According to rVV10, SiSe2 [Ibam] (at 2 GPa) has a volume of 26 Å³ per atom. Experiment gives SiSe2 (Ibam) at ambient pressure a volume of 28.28 Å³/atom (diffraction).
According to WC, monoclinic AlKSSe [C2] has a volume of 32 Å³ per atom.